DFT (r2SCAN) predicts that PtAu$_{5}$ in Cmmm has a mean atomic volume of 17.1 Å³ per atom.
r2SCAN+D3(BJ) predicts that MgOCl in C2/m (remark: without LO-TO splitting) has a highest-frequency Γ mode without LO–TO splitting of 959 cm-1.
DFT (r2SCAN) gives wurtzite MgTe in P63mc (at 2 GPa) (remark: without LO-TO splitting) a highest-frequency Γ mode without LO–TO splitting of 281 cm-1.
mBJ predicts that Sc$_{2}$In$_{2}$YN$_{5}$ in R3m has an effective mass of electrons of 0.69 m0.
DFT (r2SCAN) gives AlB$_{2}$N$_{3}$ in P3m1 (pressurized to 4.5 GPa) a mean atomic volume of 7.3 Å³ per atom.
DD-r2SCANH predicts that RbKZnSn in P2$_{1}$/m (+3.6% (001) biaxial strain, out-of-plane dimension fixed) (remark: doubtful: the k-points may have missed a band edge, or a crossing of bands) has a calculated energy band gap of 0.96 eV.
In experiments on YPd3 (Pm-3m), the formation enthalpy is -316 kJ/mol, or -0.8188 eV/atom (direct synthesis calorimetry). DFT (r2SCAN) gives L12 YPd$_{3}$ in Pm$\bar{3}$m a formation energy of -0.90 eV atom⁻¹.
DFT-PBEsol predicts that KMgPCl6 in P312 has a formation energy of -1.35 eV atom⁻¹.